Computed values

orthorhombic Li4GeS4 (Pnma)
functional: rVV10
average volume per atom: 18.7 Å3/atom
experiment: volume = 18.59 Å³/atom (diffraction)

rock-salt InTe
functional: BEEF-vdW
average volume per atom: 32.3 Å3/atom
experiment: volume = 29.22 Å³/atom (diffraction)

alpha-Mn2O3 (Pbca)
functional: r²SCAN+U
average volume per atom: 10.6 Å3/atom
experiment: volume = 10.43 Å³/atom (diffraction)

orthorhombic K3SbS4
functional: MS2
average volume per atom: 29.4 Å3/atom
experiment: volume = 29.12 Å³/atom (diffraction)

BaCuTeF (P4/nmm)
functional: r2SCAN
average volume per atom: 23.0 Å3/atom

OsTe2 (Pa-3)
functional: PBE+D3
average volume per atom: 21.9 Å3/atom
experiment: volume = 21.81 Å³/atom (diffraction)

thenardite-type Cd2SiO4
functional: PBEsol
average volume per atom: 12.4 Å3/atom

trigonal Bi2Cs3I6Cl3 (P-3m1)
functional: HSE06
average volume per atom: 44.4 Å3/atom

cubic Ru4LaSb12 (Im-3)
functional: BEEF-vdW
average volume per atom: 24.8 Å3/atom

chalcopyrite GaCuS2
functional: PBE+D3
average volume per atom: 18.5 Å3/atom
experiment: volume = 18.75 Å³/atom (diffraction)

Nb2C (Pnma)
functional: BLYP
average volume per atom: 14.6 Å3/atom

monoclinic Ca4LaO10B3 (Cm)
functional: optB88-vdW
average volume per atom: 12.9 Å3/atom
experiment: volume = 13.01 Å³/atom (diffraction)